Computed values

r²SCAN predicts that Al$_{3}$Pt$_{17}$Fe$_{10}$ (No. 5) has a ρ$_{calc}$ of 15.37 g/cc, an E$_{hull}$ (compound itself excluded from the hull) of 59 meV per atom, an atomisation energy per atom of 5.58 eV atom⁻¹ and a density of states at the Fermi energy of 0.45 per eV per atom.
r2SCAN+rVV10 predicts that Zn$_{4}$CuLaSr$_{3}$Na$_{2}$Si$_{5}$ (No. 160) has a ρ$_{calc}$ of 4.24 g/cc, an E$_{hull}$ (compound itself excluded from the hull) of 43 meV per atom, an atomisation energy per atom of 3.39 eV atom⁻¹ and a density of states at the Fermi energy of 0.24 per eV per atom.
r²SCAN gives CdBeGe$_{2}$As$_{4}$ (No. 7) a net spin moment of 0.00 μ_B/atom.
r²SCAN gives Sc2TiO5 (P1) an average volume per atom of 12.5 A^3/atom.
r²SCAN predicts that ZnBeSi2N4 (Pc) has a ΔH$_{f}$ of -1.15 eV atom⁻¹.
r²SCAN predicts that the (100) surface of Ta2Ga5Al (P21) (remark: on (100), next to Ta) has a dissociative adsorption barrier of gas-phase CH$_{4}$ (r2SCAN) of 0.70 eV, a dissociation barrier of adsorbed CH$_{4}$ (r2SCAN) of 0.82 eV and a r2SCAN transition-state energy for CH$_{4}$ dissociation of 0.70 eV.
r2SCAN+rVV10 gives Al$_{7}$Ir$_{4}$Ru$_{8}$Cs$_{2}$Ge$_{3}$Si$_{2}$ (No. 99) an average volume per atom of 17.4 A^3/atom.
a learned potential, on a structure that the potential relaxed and DFT didn't gives Al$_{2}$BaSi (No. 63) a mean atomic volume of the structure optimised with a machine-learned potential and not with DFT of 23.96 A^3/atom, an energy of formation ΔE$_{f}$ from a machine-learned interatomic potential at the geometry optimized with that potential rather than DFT of -0.297 eV atom⁻¹ and an energy relative to competing phases from a machine-learning potential, on a geometry optimized with the potential but not with DFT of 86 meV per atom.
r2SCAN+rVV10 gives the (0001) surface of CsNb3O6 (R-3) (remark: may be polar) a specific surface energy of 0.71 J m⁻².
HSE gives CuBC4N4 (P-43m) a theoretical minimum direct energy gap of 5.00 eV.
HSE06, as a correction to r2SCAN predicts that Al$_{2}$Te$_{3}$(001) (No. 122) has an ionization energy (HSE06) of 6.11 eV and a HSE06 electron affinity of 3.01 eV.
r²SCAN predicts that HfMgN$_{2}$ (No. 156) has a ρ$_{calc}$ of 7.71 g/cc and an atomisation energy per atom of 5.98 eV atom⁻¹.
r2SCAN+D4 gives Sb$_{2}$Te$_{2}$S (No. 166) a ρ$_{calc}$ of 5.84 g/cc and an E$_{hull}$ (compound itself excluded from the hull) of 3 meV per atom.
r2SCAN+rVV10 predicts that Zr$_{2}$S (No. 129) has an incompressibility of 116 GPa.
HSE predicts that Mg6TiO8 (C2/m) has a theoretical minimum direct energy gap of 4.63 eV, a ρ$_{calc}$ of 3.61 g/cc and an E$_{hull}$ (compound itself excluded from the hull) of 28 meV per atom.
HSE gives SnGe$_{9}$ (No. 82) a theoretical minimum direct energy gap of 0.56 eV and a bandgap calculated with spin–orbit coupling (SOC) of 0.44 eV. In the lab, Ge0.9Sn0.1 (alloy, Fd-3m) shows a smallest direct gap of 0.53 eV (film, 59 nm, 82 K, photovoltage spectroscopy).
r2SCAN+rVV10 predicts that AcTe$_{2}$ (No. 14) has a shear modulus of 29 GPa and an elastic modulus (E) of 73 GPa.
r2SCAN+U gives MoWO$_{6}$ (No. 4) an average volume per atom of 13.2 A^3/atom.
r²SCAN predicts that AlAg$_{2}$Te$_{3}$ (No. 9) has a shear modulus of 9 GPa and an elastic modulus (E) of 25 GPa.
derived from HSE06, and from the study of doping limits (r2SCAN+rVV10, against HSE06's band edges) gives ZnAlPSe (R3m) a separation of the n-type and p-type Fermi-level pinning energies of 1.09 eV.
r²SCAN gives BaSrSiO4 (P212121) a theoretical band gap of 5.72 eV.
r2SCANh predicts that Al$_{26}$ZnAs$_{26}$Te (No. 216) has a theoretical band gap of 2.13 eV.
HSE predicts that Zn$_{4}$Mg$_{2}$TlLiS$_{8}$ (No. 81) has a theoretical band gap of 2.63 eV.
rev-vdW-DF2 predicts that BaK$_{2}$Te$_{2}$ (No. 19) has a ρ$_{calc}$ of 3.32 g/cc and an E$_{hull}$ (compound itself excluded from the hull) of 128 meV per atom.
r²SCAN predicts that Ru$_{7}$Ti$_{6}$Sc(40$\bar{4}$1) (No. 148) has a specific surface energy of 2.95 J m⁻².
HSE predicts that MgLiOF (No. 187) has a theoretical band gap of 6.22 eV.
r²SCAN gives interstitial H in LuScP2 (P4/mmm) an interstitial hydrogen binding energy of -0.97 eV, a volume change on inserting one H atom of 1.7 Å³ and a M$_{tot}$(host cell + one H atom) − M$_{tot}$(host cell) of 0.00 μB.
r2SCAN+rVV10 predicts that Na2HfGeO5 (P212121) has a net spin moment of 0.00 μ_B/atom.
r²SCAN gives Pd3B (C2/m) an average volume per atom of 13.3 A^3/atom. In experiments on Pd3B (Pnma), the volume is 12.49 Å³/atom (diffraction).
r2SCAN+rVV10 gives GaRu$_{2}$P(100) (No. 4) a workfunction of 4.62 eV.
r2SCAN+rVV10 gives Bi$_{15}$NdSbOSe$_{10}$ (No. 6) a ρ$_{calc}$ of 8.19 g/cc, an E$_{hull}$ (compound itself excluded from the hull) of 64 meV per atom and a density of states at the Fermi energy of 0.13 per eV per atom.
r2SCAN+rVV10 predicts that the (0001) surface of LiSbTe2 (R-3m) (remark: may be polar) has a specific surface energy of 0.62 J m⁻².